Crystal	Symmetry	System	Method	Remark	Result	experiment
Mg₄ZnS₅	C2/m	-	r²SCAN	doubtful: it includes the strain energy of another functional's geometry	formation energy -1.47 eV/atom	-
stannite Cu₂CdSnS₄	I-42m	-	GGA-PBEsol	-	density 4.866 g/cm³; mean distance to the nearest neighbour 2.334 Å; lattice constant a 5.537 Å; lattice constant c 10.83 Å; mean distance from the S site to its 4 nearest neighbours 2.385 Å	density = 4.75 g/cm³ (tetragonal, experimental), a = 5.586 Å (tetragonal)
alpha-quartz BeF2	P3121	+0.75% biaxial strain in the (0001) plane	DFT-LDA	-	calculated band gap 8.11 eV	-
Cu₂Sc₂S₃Se	C2	-	GGA-PBEsol	-	mean distance from the Sc site to its 4 nearest neighbours 2.469 Å	-
hcp Ru	P63/mmc	at 2 GPa	GGA-PBE	-	volume 13.7 Å³/atom	Ru (P63/mmc) at ambient pressure: volume = 13.57 Å³/atom (diffraction)
ReTe2	P63/mmc	-	r²SCAN	-	calculated band gap 0.00 eV	-
In₄TeSeS₂	P3m1	-	SevenNet-l3i5+D3(BJ) (machine-learned potential)	-	formation energy -0.47 eV/atom	-
WS₂	-	two-dimensional (2D) nanosheet, +0.5% uniaxial strain along the shortest lattice vector	MACE-MPA-0 (machine-learned potential)	-	energy relative to the unstrained cell 0.321 meV/atom; uniaxial stress, positive in tension 0.697 N/m	-
fcc Cu	-	-	SevenNet-0 (machine-learned potential)	-	bulk modulus 143 GPa	bulk modulus = 137 GPa
Co₂NiSi₆	I4/mmm	+2.4% (001) biaxial strain	GFN1-xTB (tight binding)	-	volume 14.2 Å³/atom	-
SiSn	Fm-3m	-	PET-MAD-S 1.6 (machine-learned potential)	-	energy relative to the P-3m1 structure 210.1 meV/atom	-
CuIn	Imma	-	GGA-PBE	-	calculated band gap 0.00 eV	-
MgPb₂S₂Se	Immm	-	GGA-PBE	-	formation energy -0.76 eV/atom	-
Ga₂SiO₅	Pnnm	+0.5% (010) biaxial strain	GGA-PBE	-	electron effective mass 0.35 m_e	-
CdZnCl₄	-	two-dimensional (2D) nanosheet	HSE06@PBE	-	ionization potential 8.95 eV	-
InGaN2	P3m1	-	GGA-PBE	without LO-TO splitting	highest zone-center phonon 619 cm-1	-
Sn₂HgSeTe₂	P-3m1	-0.5% (0001) biaxial strain	PET-MAD-S 1.6 (machine-learned potential)	-	volume 29.2 Å³/atom	-
NbWS₂Se₂	P-6m2	-	r²SCAN+rVV10	-	density of states within about 0.2 eV of the Fermi level 0.473 states/eV per atom	-
CoAsP	P2₁	-	r²SCAN+rVV10	-	calculated band gap 0.43 eV	-
rock-salt NaBr	Fm-3m	-	PBE+D3(BJ)	-	volume 25.7 Å³/atom	volume = 26.64 Å³/atom (diffraction)
Si3CO8	P1	-	r²SCAN	-	formation energy -2.45 eV/atom	-
rhombohedral Bi2Se3	R-3m	+1% biaxial strain in the (0001) plane	optB88-vdW	-	volume 30.6 Å³/atom	unstrained Bi2Se3 (R-3m): volume = 28.38 Å³/atom (diffraction)
TiZrGe	Cmcm	+2.4% (001) biaxial strain	r²SCAN+SOC	doubtful: it includes the strain energy of another functional's geometry	energy relative to the unstrained cell 4.916 meV/atom	-
BeFeNi₂	P4/mmm	-	LAK	-	magnetic moment 0.94 μB/atom	-